Experimentally, CO2 (Pa-3) at ambient pressure has a volume of 14.82 Å³/atom (150 K, diffraction). CO2 (space group P42/mnm, #136) (at 4 GPa) was studied in optB88-vdW, where its V/N equals 11 Å^3/atom. calcium zirconium nitride (CaZrN2) (space group R-3m, #166) was studied in PBEsol, where its Debye temperature from elastic constants equals 713.3 K. Within PET-MAD-S 1.6 (machine-learned potential), Hf2Au2Al3Ga (space group Fmmm) is found to have a ΔE_f of -0.5 eV per atom. the Pd-Pt compound PdPt5 (space group C2/m, #12) was studied in PET-OMat-S (machine-learned potential), where its ΔE_f equals 0.0 eV per atom.